Simulation summary

[HSE06] In2PAs (P-4m2), +1% uniaxial strain along [001]: calculated band gap E_g = 0.67 eV
[GGA-PBEsol] KBiRu2O6 (Imm2), uniaxial ε_[001] = -4.5%, ε_⊥ = 0: calculated band gap E_g = 0.00 eV
[HSE06@PBE] Cs3BrI2 (C2/m): calculated band gap E_g = 4.92 eV
[optB86b-vdW] B2 NiSi (Pm-3m): calculated band gap E_g = 0.00 eV [experiment: NiSi (Pnma): band gap = 0 eV (a metal, no gap)]
[WC] LuScSi2O7 (C2), +3.6% shear strain between [010] and [001]: calculated band gap E_g = 4.68 eV
[LDA] HgZn5Se2Te4 (P3m1): calculated band gap E_g = 0.29 eV
[GGA-PBE] CaMgCrO4 (Fmm2) (remark: not the ground state): calculated band gap E_g = 0.00 eV
[HSE06@PBE] ordered Sn0.5Si0.5O2 (I41/a): calculated band gap E_g = 3.43 eV
[rev-vdW-DF2] Sr2ZrSnO6 (Amm2): calculated band gap E_g = 2.72 eV
[HSE06] Sc2Ge2Te5 (P-3m1), (0001) biaxial strain, ε = -1.6%: calculated band gap E_g = 0.82 eV
[HSE06@PBE] Sr2OCl2 (Cmmm): calculated band gap E_g = 5.07 eV
[HSE06@PBE] hexagonal GeO2: calculated band gap E_g = 5.03 eV [experiment: band gap = 6.6 eV (hexagonal, quartz type)]
[HSE06] V2HfMoSe8 (Cmmm): calculated band gap E_g = 0.00 eV
[HSE06] NaAgSe (P4/nmm), +0.75% biaxial strain in the (001) plane: calculated band gap E_g = 1.06 eV
[PBE0] Ba2TiSnO6 (P4/mmm): calculated band gap E_g = 3.99 eV
[LDA] Cd3In2GeO8 (Cm), at the lattice parameters of Cd3In2SiO8 (remark: doubtful: the gap is so narrow that the bands may be crossed or inverted): calculated band gap E_g = 0.07 eV